DFT results

* AlInN2 (space group P-4m2): revPBE (remark: without LO-TO splitting) top zone-centre optical mode 607 1/cm
* TaMoCo6 intermetallic (space group P-6m2, no. 187), -0.75% biaxial strain in the (0001) plane: PET-OMat-S (machine-learned potential) cell volume per atom 11.6 A^3/atom
* rubidium cadmium bromide (space group Pm-3m, no. 221): PBEsol G_VRH 12.40 GPa, aggregate Young's modulus Y (VRH) 32.63 GPa, elastic constant C11 54.64 GPa, elastic constant C12 16.87 GPa, elastic constant C44 9.30 GPa
* K2ZrMoO6 (space group P4/mmm): SCAN density of electronic states g(E) within roughly 0.2 eV on either side of the Fermi level 0.105 states/eV per atom
* TaHfWC3 (space group I4mm), on the lattice of TaNbWC3: PBE ρ0 × λ (∥ c) 17.05 10⁻¹⁶ Ω m²
* barium strontium zirconium oxide BaSrZr2O6 (space group P4/mmm, no. 123), -2.4% biaxial strain in the (110) plane, other dimensions held: PBE orientationally averaged effective hole mass (harmonic average) 1.237 m_0, half-trace of the in-plane stress tensor (compression negative) -9.794 GPa
* copper tin oxide CuSn3O4, ultrathin sheet, +6% uniaxial strain in its plane, at right angles to a shortest lattice vector: PBEsol density of electronic states g(E) within roughly 0.2 eV on either side of the Fermi level 0.232 states/eV per atom, spin polarisation of the electronic states near the Fermi level 3.26 %, E_strained − E_unstrained 27.14 meV per atom, in-plane uniaxial stress (+ tensile, − compressive) 4.011 N/m
* lithium zinc nitride (space group P-43m, no. 215): HSE06 calculated bandgap energy 1.86 eV [lab value: LiZnN (F-43m): band gap 1.91 eV (at an unstated temperature)]
* AsClV (space group Amm2, no. 38): PBE+D3(BJ) calculated bandgap energy 0.00 eV
* Pb2O3 (space group P21/c), +2.4% uniaxial strain along [100]: PBE CBM effective mass 1.45 m_0
* hafnium oxide (space group P4_2/nmc, no. 137): TASK calculated bandgap energy 6.00 eV [lab value: HfO2 (monoclinic, P21/c): band gap 5.8 eV]
* ordered MoSe0.5Te1.5 (space group P3m1, no. 156), -1% uniaxial strain along [0001]: LDA cell volume per atom 22.4 A^3/atom